Simulation summary

Within r²SCAN, the tin silicide Sn5Si (space group #44) is found to have a volume of 32.5 Å³/atom.
the cesium barium iodide Cs4BaI6 (space group #167) was studied in r²SCAN, where its volume equals 55.2 Å³/atom.
the zirconium titanium tungsten sulfide ZrTiWS7 (space group #1) was studied in r2SCAN+rVV10, where its volume equals 19.9 Å³/atom.
Within r²SCAN, CuSiO (space group #63) is found to have a volume of 14.1 Å³/atom.
Within r²SCAN, the manganese iron selenide Mn2FeSe3 (space group #129) is found to have a volume of 20.2 Å³/atom.
Within r²SCAN, intermetallic Mn3FeIr2 (space group #38) is found to have a volume of 13.6 Å³/atom.
Within r2SCAN+U, Ti3SiO6 (space group #63) is found to have a volume of 10.7 Å³/atom.
Within r²SCAN, intermetallic MgHfMn2 (space group #123) is found to have a volume of 18.1 Å³/atom.
Within r2SCAN+rVV10, the barium zinc titanium nitride BaZnTi2N4 (space group #7) is found to have a volume of 13.6 Å³/atom.
Sr7P2O4 (space group #139) was studied in r²SCAN, where its volume equals 24.3 Å³/atom.
GaTi2SiN5 (space group #14) was studied in r²SCAN, where its volume equals 11.3 Å³/atom.
Within r2SCAN+rVV10, the strontium magnesium sulfide Sr2MgS3 (space group #194) is found to have a volume of 24.2 Å³/atom.
the palladium hafnium oxide Pd2HfO6 (space group #58) was studied in r²SCAN, where its volume equals 11.3 Å³/atom.
Within r²SCAN, intermetallic ScTiMn4 (space group #160) is found to have a volume of 15.6 Å³/atom.
Within r2SCAN+rVV10, Cu2SiO3(SeO3) (space group #14) is found to have a volume of 12.1 Å³/atom.
the barium gold gallium selenide BaAuGaSe3 (space group #12) was studied in r²SCAN, where its volume equals 28.4 Å³/atom.
the bismuth gallium oxide BiGaO3 (space group #62) was studied in r²SCAN, where its volume equals 11.7 Å³/atom.
YVCo3 (space group I-4m2) was studied in r²SCAN, where its volume equals 15.3 Å³/atom.
the lutetium nickel oxide Lu2NiO4 (space group #2) was studied in r2SCAN+U, where its volume equals 12.5 Å³/atom.
InSbO4 (space group P2/c) (no spin) was studied in r²SCAN, where its volume equals 12.1 Å³/atom.
Within r2SCAN+U, the titanium tungsten oxide TiW2O6 (space group #58) is found to have a volume of 11.2 Å³/atom.
intermetallic CoPd3 (space group #187) was studied in r²SCAN, where its volume equals 14.1 Å³/atom.
Within HSE, the gallium aluminum nitride Ga3AlN4 (space group #156) is found to have a volume of 11.1 Å³/atom.
Ta3Ir3Bi2 (space group Cm) was studied in r2SCAN+rVV10, where its volume equals 20.7 Å³/atom.
FeScAlVN4 (space group #8) was studied in r²SCAN, where its volume equals 10.4 Å³/atom.
Experiment gives CuO (C2/c) a volume of 10.13 Å³/atom (diffraction). CuO (space group P42/mmc) was studied in r2SCAN+U+rVV10, where its volume equals 10.7 Å³/atom.
Experimentally, FeInO3 (P63/mmc) has a volume of 11.67 Å³/atom (296 K, diffraction). Within r²SCAN, the iron indium oxide FeInO3 (space group #33) is found to have a volume of 12.1 Å³/atom.
the strontium tungsten oxide SrW2O7 (space group #14) was studied in r²SCAN, where its volume equals 14.6 Å³/atom.
Within r²SCAN, the vanadium cobalt boride VCoB4 (space group #160) is found to have a volume of 7.9 Å³/atom.
the bismuth uranium oxide Bi2UO6 (space group #164) was studied in r²SCAN, where its volume equals 13.9 Å³/atom.
the iron vanadium oxide Fe10V9O30 (space group #1) was studied in r2SCAN+U, where its volume equals 10.3 Å³/atom.
Within r2SCAN+U, the copper gallium vanadium oxide CuGaVO5 (space group #62) is found to have a volume of 11.9 Å³/atom.